Q: What does DFT-PBEsol give for trigonal LiMg₂ (P3̄m1)?
A: The lattice constant a is 3.148 Å, the length of lattice vector c is 15.14 Å, the mass per unit volume is 1.420 g/cm^3, the mean nearest-neighbour (NN) spacing is 3.080 Å, the minimum first-shell coordination distance d_min of Li is 3.039 Å and the maximum first-shell bond length around lithium is 3.148 Å.

Task: estimate the DFT-PBEsol result for tetragonal CoAgCu₃ (I4mm) (-0.8% biaxial strain in the (001) plane).
Answer: lattice constant a 2.588 Å, length of lattice vector c 18.26 Å, mass per unit volume 9.708 g/cm^3, mean nearest-neighbour (NN) spacing 2.512 Å, minimum first-shell coordination distance d_min of Ag 2.588 Å and maximum first-shell bond length around silver 2.730 Å

Q: What does DFT-r2SCAN give for monoclinic Hf₃TaTi₂N₆ (C2/m) (-4.5% biaxial strain in the (001) plane)?
A: The lattice constant a is 9.428 Å, the cell parameter along the b axis is 4.224 Å, the length of lattice vector c is 6.475 Å, the mass per unit volume is 12.17 g/cm^3, the mean nearest-neighbour (NN) spacing is 2.113 Å and the minimum first-shell coordination distance d_min of Hf is 2.112 Å.

Task: estimate the DFT-PBE result for PdNiGeSi (Pmn21) (+4.5% biaxial strain in the (001) plane).
Answer: lattice constant a 3.633 Å, cell parameter along the b axis 5.785 Å, length of lattice vector c 5.724 Å, mass per unit volume 7.340 g/cm^3, mean nearest-neighbour (NN) spacing 2.410 Å and minimum first-shell coordination distance d_min of Pd 2.371 Å

Task: estimate the DFT-r2SCAN result for monoclinic SnSSe (Cc) (-0.8% uniaxial strain along [010]).
Answer: lattice constant a 8.445 Å, cell parameter along the b axis 8.463 Å, length of lattice vector c 6.564 Å, mass per unit volume 4.158 g/cm^3, mean nearest-neighbour (NN) spacing 2.458 Å and minimum first-shell coordination distance d_min of Se 2.539 Å

Q: What does DFT (LDA) give for Ti₅Al₂C₃ MAX phase (+2% biaxial strain in the (0001) plane)?
A: The lattice constant a is 3.084 Å, the length of lattice vector c is 47.27 Å, the mass per unit volume is 4.214 g/cm^3, the mean nearest-neighbour (NN) spacing is 2.242 Å, the minimum first-shell coordination distance d_min of C is 2.061 Å and the maximum first-shell bond length around carbon is 2.183 Å.
As measured, unstrained Ti5Al2C3 (R-3m) has a = 3.064, c = 48.23 Å (powder, X-ray diffraction).

Task: estimate the DFT-PBEsol result for SnS (Pnma) (-3% biaxial strain in the (100) plane).
Answer: lattice constant a 11.35 Å, cell parameter along the b axis 3.867 Å, length of lattice vector c 4.100 Å, mass per unit volume 5.564 g/cm^3, mean nearest-neighbour (NN) spacing 2.629 Å and minimum first-shell coordination distance d_min of S 2.629 Å
Experiment gives SnS (Pnma) a = 11.2, b = 3.987, c = 4.334 Å (diffraction, on the paper's own axes). Experiment gives unstrained SnS (herzenbergite, Pnma) a density of 5.22 g/cm³.

Q: What does DFT (LDA) give for hexagonal La₃ScGe₃ (P6̄m2) (at 1.5 GPa)?
A: The lattice constant a is 4.571 Å, the length of lattice vector c is 10.15 Å, the mass per unit volume is 6.143 g/cm^3, the mean nearest-neighbour (NN) spacing is 2.901 Å, the minimum first-shell coordination distance d_min of La is 2.977 Å and the maximum first-shell bond length around lanthanum is 3.335 Å.

Q: What does DFT-PBEsol give for NaVO2 (C2/m) (+0.5% biaxial strain in the (001) plane)?
A: The lattice constant a is 5.100 Å, the cell parameter along the b axis is 2.920 Å, the length of lattice vector c is 5.686 Å, the mass per unit volume is 4.362 g/cm^3, the mean nearest-neighbour (NN) spacing is 2.091 Å and the minimum first-shell coordination distance d_min of O is 2.013 Å.
In the lab, NaVO2 (C2/m) shows a = 5.222, b = 2.975, c = 5.649 Å (powder, 20 K, diffraction, on the paper's own axes).

Q: What does DFT-PBE give for tetragonal ScCoNiSi₃ (I4/mmm)?
A: The lattice constant a is 3.829 Å and the length of lattice vector c is 23.36 Å.

Task: estimate the PBE+D3(BJ) result for diaspore (HAlO₂) (Pnma).
Answer: lattice constant a 9.440 Å, cell parameter along the b axis 2.853 Å, length of lattice vector c 4.384 Å, mass per unit volume 3.375 g/cm^3, mean nearest-neighbour (NN) spacing 1.373 Å and closest interatomic contact involving aluminum 1.867 Å
Experimentally, HAlO2 (Pnma) has a = 9.425, b = 2.845, c = 4.401 Å (diffraction, on the paper's own axes) and a density of 3.378 g/cm³ (diaspore, X-ray).

Task: estimate the DFT-PBE result for monoclinic TaVS₅ (Pm) (at 1 GPa).
Answer: lattice constant a 4.598 Å, cell parameter along the b axis 4.403 Å, length of lattice vector c 7.491 Å, mass per unit volume 4.303 g/cm^3, mean nearest-neighbour (NN) spacing 2.317 Å and minimum first-shell coordination distance d_min of S 2.205 Å